CrSiTe3 (chromium silicon telluride) (#148); rev-vdW-DF2; lattice constant a: 6.814 Å; lattice constant c: 20.41 Å [observed: a = 6.76, c = 20.67 Å (rhombohedral layered, hexagonal setting, X-ray diffraction)]
ZrTiN2 (#187), substitutional Ta on the Zr site, 11.1% Ta doping; r2SCAN; lattice constant a: 3.057 Å; lattice constant c: 5.308 Å; mean distance from the doped site to its 6 nearest neighbours: 2.194 Å; change in volume per atom: -0.729 %
TaWS2Se2 (#156), substitutional As on the S site (next to 3 Ta), 1-in-8 replacement; PBE+D3(BJ); lattice constant a: 3.291 Å; lattice constant c: 12.41 Å; mean distance from the doped site to its 3 nearest neighbours: 2.575 Å; change in volume per atom: 0.480 %
MgSiN2 (magnesium silicon nitride) (#160); PBE; lattice constant a: 3.098 Å; lattice constant c: 15.99 Å; density: 3.013 g/cm³; mean distance to the nearest neighbour: 1.794 Å; mean distance from Si to its 4 nearest neighbours: 1.848 Å [observed: MgSiN2 (Pna21): density = 3.14 g/cm³ (ceramic, 300 K)]
ω-tungsten diboride, substitutional C on the B site (site 3 of 3), 1-in-32 replacement; r2SCAN; lattice constant a: 3.003 Å; lattice constant c: 14.03 Å; mean distance from the doped site to its 3 nearest neighbours: 1.704 Å; change in volume per atom: -0.247 %
Na2HgO2 (#139); PBE; lattice constant a: 3.468 Å; lattice constant c: 13.51 Å; density: 5.697 g/cm³; mean distance to the nearest neighbour: 2.150 Å; shortest distance between two atoms: 2.011 Å [observed: a = 3.413, c = 13.3 Å (diffraction)]
Sc2Au2SnGe (#115); r2SCAN; lattice constant a: 4.490 Å; lattice constant c: 6.358 Å
In4Al2As3Sb3 (#8); PBE; lattice constant a: 22.96 Å; lattice constant b: 4.419 Å; lattice constant c: 7.640 Å; density: 5.006 g/cm³; mean distance to the nearest neighbour: 2.640 Å; β of the conventional cell: 109.2 °
Hg8S5Se3 (#156), substitutional As on the S site (site 2 of 5), 20% As doping; PBEsol; lattice constant a: 4.216 Å; lattice constant c: 28.00 Å; mean distance from the doped site to its 4 nearest neighbours: 2.593 Å; change in volume per atom: 0.818 %
Fe4GeSi3 (#146); PBE; lattice constant a: 6.362 Å; lattice constant c: 7.863 Å; density: 6.873 g/cm³; mean distance to the nearest neighbour: 2.309 Å; mean distance from Ge to its 13 nearest neighbours: 2.606 Å
Ga4Al2As5Sb (Pm), Te substituting for Sb, 1 in 4; PBEsol; lattice constant a: 7.077 Å; lattice constant b: 4.076 Å; lattice constant c: 9.940 Å; mean distance from the doped site to its 4 nearest neighbours: 2.693 Å; change in volume per atom: 0.824 %
SnSi2 (#119); PBE; lattice constant a: 4.139 Å; lattice constant c: 17.63 Å; density: 3.846 g/cm³; mean distance to the nearest neighbour: 2.512 Å; shortest distance between two atoms other than H: 2.436 Å
InGa2Al3N6 (#8); PBE; lattice constant a: 11.92 Å; lattice constant b: 3.222 Å; lattice constant c: 7.658 Å
FeCoTe2 (#44); PBEsol; lattice constant a: 3.933 Å; lattice constant b: 10.20 Å; lattice constant c: 6.818 Å; density: 8.980 g/cm³; mean distance to the nearest neighbour: 2.527 Å; shortest distance between two atoms: 2.384 Å
Rb4IrAuC4 (#164); PBE; lattice constant a: 5.515 Å; lattice constant c: 10.53 Å; density: 4.663 g/cm³; mean distance to the nearest neighbour: 2.202 Å; shortest distance between two atoms: 1.280 Å
LuCu5 (F-43m); PBE; lattice constant a: 6.996 Å [observed: a = 6.97 Å (powder)]
WMoSe2Te2 (P-6m2); rev-vdW-DF2; lattice constant a: 3.419 Å; lattice constant c: 13.55 Å
Ge3Sb2Se3Te3 (#8); r2SCAN; lattice constant a: 13.12 Å; lattice constant b: 5.940 Å; lattice constant c: 8.843 Å
SiSe2 (silicon diselenide) (#72); PBE+D3(BJ); lattice constant a: 5.853 Å; lattice constant b: 9.438 Å; lattice constant c: 5.842 Å [observed: a = 5.76, b = 6.03, c = 9.76 Å (diffraction, on the paper's own axes)]
GaBP2 (#160), substitutional In on the Ga site, 1-in-7 replacement; LDA; lattice constant a: 3.507 Å; lattice constant c: 17.63 Å; mean distance from the doped site to its 4 nearest neighbours: 2.396 Å; change in volume per atom: 2.030 %
TlAlPAs (R3m), Cd substituting for Tl (next to 1 As and 3 P), 1 in 8; PBE; lattice constant a: 4.145 Å; lattice constant c: 41.30 Å; mean distance from the doped site to its 4 nearest neighbours: 2.565 Å; change in volume per atom: -1.139 %
GeSi4 (C2/m); PBE; lattice constant a: 12.96 Å; lattice constant b: 3.915 Å; lattice constant c: 9.566 Å; density: 2.909 g/cm³; mean distance to the nearest neighbour: 2.380 Å; β of the conventional cell: 119.5 °
HfIrSi2 (#31); PBE; lattice constant a: 4.038 Å; lattice constant b: 5.772 Å; lattice constant c: 5.283 Å
ScMo2Ga4 (#139); PBEsol; lattice constant a: 6.479 Å; lattice constant c: 5.324 Å; density: 7.665 g/cm³; mean distance to the nearest neighbour: 2.624 Å; shortest distance between two atoms: 2.571 Å
L11 silver antimony telluride; PBEsol; lattice constant a: 4.279 Å; lattice constant c: 20.39 Å [observed: a = 4.295, c = 21.073 Å (neutron powder diffraction)]
GeGaSbTe4, sheet; PBEsol; lattice constant a: 4.088 Å; height between the outermost atoms: 10.54 Å
SrCuSb (#194), substitutional Ge on the Sb site, 1-in-8 replacement; r2SCAN; lattice constant a: 4.468 Å; lattice constant c: 8.971 Å; mean distance from the doped site to its 3 nearest neighbours: 2.438 Å; change in volume per atom: -1.206 %
LaAlGe (lanthanum aluminum germanide) (#109); LDA; lattice constant a: 4.275 Å; lattice constant c: 14.61 Å; density: 5.934 g/cm³; mean distance to the nearest neighbour: 2.702 Å; shortest distance between two atoms: 2.435 Å [observed: a = 4.334, c = 14.81 Å (LaPtSi-type tetragonal, single crystal, 250 K, single-crystal x-ray diffraction)]
KGaF4 (I-4m2), In substituting for Ga, 1 in 5; r2SCAN; lattice constant a: 7.494 Å; lattice constant c: 3.397 Å; mean distance from the doped site to its 4 nearest neighbours: 2.001 Å; change in volume per atom: 1.953 %
Fe2VN3 (#156), substitutional Mn on the vanadium site, 1-in-4 replacement; PBEsol; lattice constant a: 2.983 Å; lattice constant c: 7.370 Å; mean distance from the doped site to its 4 nearest neighbours: 1.850 Å; change in volume per atom: -1.038 %
InAs (indium arsenide) (#205), substitutional Sn on the In site, 1-in-16 replacement; PBEsol; lattice constant a: 7.433 Å; mean distance from the doped site to its 4 nearest neighbours: 2.708 Å; change in volume per atom: 0.382 %
Cd3ZnTe4 (P-43m); r2SCAN; lattice constant a: 6.445 Å